Simulation summary

- tetragonal Ca$_{2}$Ir$_{4}$ZnSn$_{3}$ (space group P$\bar{4}$m2, tetragonal): r2SCAN+rVV10 mean density of states in a window of roughly ±0.2 eV centred on E$_{F}$ 0.387 states/eV per atom
- Cr5Ga2C3 (space group R-3m): PBEsol mean density of states in a window of roughly ±0.2 eV centred on E$_{F}$ 0.996 states/eV per atom
- rhombohedral IrNi$_{2}$Ge$_{4}$ (space group R$\bar{3}$m, rhombohedral): PBEsol mean density of states in a window of roughly ±0.2 eV centred on E$_{F}$ 0.340 states/eV per atom
- cubic CrPt$_{6}$Cu (space group Fm$\bar{3}$m, cubic): MGGAC mean density of states in a window of roughly ±0.2 eV centred on E$_{F}$ 1.083 states/eV per atom, spin polarization near the Fermi level 13.24 %, highest spin moment of any atom 3.377 μ_B
- orthorhombic Nb$_{3}$MoN$_{3}$ (space group Immm, orthorhombic): WC mean density of states in a window of roughly ±0.2 eV centred on E$_{F}$ 0.346 states/eV per atom
- tetragonal Ni$_{3}$IrPt$_{4}$ (space group I4/mmm, tetragonal): r²SCAN mean density of states in a window of roughly ±0.2 eV centred on E$_{F}$ 1.010 states/eV per atom, spin polarization near the Fermi level -46.75 %, highest spin moment of any atom 1.000 μ_B
- orthorhombic Nb$_{3}$GaN (space group Cmcm, orthorhombic): optPBE-vdW mean density of states in a window of roughly ±0.2 eV centred on E$_{F}$ 0.492 states/eV per atom
- orthorhombic Co$_{3}$Si (space group Cmcm, orthorhombic): r²SCAN mean density of states in a window of roughly ±0.2 eV centred on E$_{F}$ 0.469 states/eV per atom, spin polarization near the Fermi level -8.60 %, highest spin moment of any atom 1.873 μ_B, E − E(P63/mmc) -84.33 meV per atom
- tetragonal CeScSi (space group I4/mmm, tetragonal): mBEEF (remark: doubtful: the cell isn't fully relaxed) mean density of states in a window of roughly ±0.2 eV centred on E$_{F}$ 1.113 states/eV per atom, spin polarization near the Fermi level 84.03 %, highest spin moment of any atom 1.226 μ_B; vs experiment: CeScSi (P-1): ordered moment 1.51 μB (for Ce, 1.5 K, neutron powder diffraction)
- Sc4RhAu2Ga (space group R-3m): vdW-DF3-opt2 mean density of states in a window of roughly ±0.2 eV centred on E$_{F}$ 0.672 states/eV per atom
- tetragonal Y$_{2}$Au$_{5}$P$_{2}$ (space group P4/mmm, tetragonal): WC mean density of states in a window of roughly ±0.2 eV centred on E$_{F}$ 0.452 states/eV per atom
- hexagonal W$_{2}$Ir$_{3}$Co$_{3}$ (space group P$\bar{6}$m2, hexagonal): MS0 mean density of states in a window of roughly ±0.2 eV centred on E$_{F}$ 0.405 states/eV per atom, spin polarization near the Fermi level 4.62 %, highest spin moment of any atom 1.393 μ_B
- tetragonal MoPd$_{8}$ (space group I4/mmm, tetragonal), -0.75% biaxial strain in the (001) plane: PBEsol (remark: doubtful: the average over energy may be far from the value at the Fermi level itself, and can even change the other way) mean density of states in a window of roughly ±0.2 eV centred on E$_{F}$ 0.881 states/eV per atom
- rhombohedral PtV$_{2}$Ge$_{4}$ (space group R$\bar{3}$m, rhombohedral): HISS mean density of states in a window of roughly ±0.2 eV centred on E$_{F}$ 0.204 states/eV per atom, spin polarization near the Fermi level 2.68 %, highest spin moment of any atom 2.443 μ_B
- fcc iridium, +3% shear strain between [110] and [001]: PBEsol+SOC mean density of states in a window of roughly ±0.2 eV centred on E$_{F}$ 0.931 states/eV per atom, mean carrier speed at the Fermi energy 7.303 10⁵ m/s, E$_{strain}$ 11.47 meV per atom, τ$_{shear}$ 8.611 GPa
- monoclinic TaHf$_{2}$S$_{3}$Se$_{3}$ (space group Cm, monoclinic): HSE06 mean density of states in a window of roughly ±0.2 eV centred on E$_{F}$ 0.239 states/eV per atom